Computed values

| Formula | Space group | System | Theory | Calculated bandgap [eV] | measured |
|---|---|---|---|---|---|
| MoS2 | P63mc | - | rVV10 | 0.0 | - |
| Ti2ZnAl | I4/mmm | - | WC+SOC | 0.0 | - |
| AlScN₂ | Pmmn | +3% uniaxial strain along [100], other dimensions held | HSE06 | 2.0 | - |
| Zn₅SSe₄ | R3m | +1.2% biaxial strain in the (11-20) plane | GW (G0W0 from PBEsol) | 2.3 | ZnS0.2Se0.8 (P63mc): band gap 2.84 eV (nanostructure, UV-vis absorption edge) |